[r²SCAN] Ti2GaAl (space group P4/mmm), +1.5% biaxial strain in the (001) plane: mean density of states in a window of roughly ±0.2 eV centred on EF = 0.738 states/eV per atom, ΔE vs. the undeformed cell = 3.790 meV/atom, mean in-plane stress σ∥ (positive = tensile) = 2.810 GPa
[WC] Sc3PbC (space group #221): mean density of states in a window of roughly ±0.2 eV centred on EF = 0.522 states/eV per atom
[optB88-vdW] CuAu-I-type PtMn, -1% (110) biaxial strain (remark: not the ground state): mean density of states in a window of roughly ±0.2 eV centred on EF = 0.518 states/eV per atom, average Fermi velocity = 5.158 10⁵ m/s, spin polarization near the Fermi level = -34.57 %, maximum spin magnetic moment on a single atom = 3.780 μB, ΔE vs. the undeformed cell = 2.466 meV/atom, mean in-plane stress σ∥ (positive = tensile) = -2.701 GPa [experimental value: unstrained PtMn (P4/mmm): ordered moment = 4.3 μB (powder, for Mn, 295 K, neutron diffraction)]
[PBE] TaAl (space group #166): mean density of states in a window of roughly ±0.2 eV centred on EF = 0.641 states/eV per atom
[WC] HfTa2MoC4 (space group R3m): mean density of states in a window of roughly ±0.2 eV centred on EF = 0.322 states/eV per atom
[PBEsol] WAg (space group #65), under 5 GPa: mean density of states in a window of roughly ±0.2 eV centred on EF = 0.631 states/eV per atom, average Fermi velocity = 5.829 10⁵ m/s
[PBE+D3] cupric oxide (space group #131), uniaxially strained by +1.2% along [001]: mean density of states in a window of roughly ±0.2 eV centred on EF = 0.562 states/eV per atom, average Fermi velocity = 2.946 10⁵ m/s
[r²SCAN] CoTiF6 (space group #225) (remark: not the ground state; doubtful: the run may have ended in a false, metastable or unconverged electronic or spin state): mean density of states in a window of roughly ±0.2 eV centred on EF = 0.843 states/eV per atom
[PBEsol] hafnium nitride (space group #225), at the lattice parameters of TiN: mean density of states in a window of roughly ±0.2 eV centred on EF = 0.243 states/eV per atom, average Fermi velocity = 12.85 10⁵ m/s
[PBEsol] Mn3AlC (space group #221), uniaxially strained by -0.8% along [110]: mean density of states in a window of roughly ±0.2 eV centred on EF = 0.772 states/eV per atom, spin polarization near the Fermi level = -41.01 %, maximum spin magnetic moment on a single atom = 1.330 μB [experimental value: unstrained Mn3AlC (perovskite type, Pm-3m): ordered moment = 1.25 μB (for Mn)]
[WC] ZrNbCN (space group P4/mmm): mean density of states in a window of roughly ±0.2 eV centred on EF = 0.373 states/eV per atom, average Fermi velocity = 7.590 10⁵ m/s
[rev-vdW-DF2] ZrVW (space group Imma), -1.5% biaxial strain in the (001) plane, other dimensions held: mean density of states in a window of roughly ±0.2 eV centred on EF = 1.078 states/eV per atom, ΔE vs. the undeformed cell = 10.06 meV/atom, mean in-plane stress σ∥ (positive = tensile) = -6.603 GPa
[LDA] WReS3Te (space group P3m1), on the lattice of VReS3Te: mean density of states in a window of roughly ±0.2 eV centred on EF = 0.468 states/eV per atom, maximum spin magnetic moment on a single atom = 0.000 μB
[PBE] PdCuAuSn (space group Pmm2), on the lattice of PdCuNiSn: mean density of states in a window of roughly ±0.2 eV centred on EF = 0.326 states/eV per atom
[r²SCAN] Ag2Cu2Al (space group #71), -2.4% (100) biaxial strain: mean density of states in a window of roughly ±0.2 eV centred on EF = 0.263 states/eV per atom, ΔE vs. the undeformed cell = 8.230 meV/atom, mean in-plane stress σ∥ (positive = tensile) = -3.647 GPa
[revPBE] HgBiO2 (space group #99), under 8 GPa: mean density of states in a window of roughly ±0.2 eV centred on EF = 0.890 states/eV per atom, average Fermi velocity = 1.890 10⁵ m/s
[r²SCAN] V2SnGeH2 (space group Pmm2): mean density of states in a window of roughly ±0.2 eV centred on EF = 0.462 states/eV per atom
[r²SCAN] Cu3Au-type LiAu3 (remark: doubtful): mean density of states in a window of roughly ±0.2 eV centred on EF = 0.255 states/eV per atom
[PBEsol] 1T-titanium diselenide: mean density of states in a window of roughly ±0.2 eV centred on EF = 0.321 states/eV per atom, average Fermi velocity = 4.254 10⁵ m/s
[LDA] WPtS4 (space group #10): mean density of states in a window of roughly ±0.2 eV centred on EF = 0.471 states/eV per atom
[PBEsol] AgIn (space group #12), -1.5% (001) biaxial strain: mean density of states in a window of roughly ±0.2 eV centred on EF = 0.311 states/eV per atom, average Fermi velocity = 11.74 10⁵ m/s, mean in-plane stress σ∥ (positive = tensile) = -1.649 GPa
[GFN1-xTB (tight binding)] GeSi2C2 (space group #160), -0.8% (0001) biaxial strain: mean density of states in a window of roughly ±0.2 eV centred on EF = 0.146 states/eV per atom
[r²SCAN] Ti2V2GeSi (space group P4mm): mean density of states in a window of roughly ±0.2 eV centred on EF = 0.536 states/eV per atom
[PBE] Cd2MoSiO6 (space group #225): mean density of states in a window of roughly ±0.2 eV centred on EF = 0.317 states/eV per atom, spin polarization near the Fermi level = 75.79 %, maximum spin magnetic moment on a single atom = 1.259 μB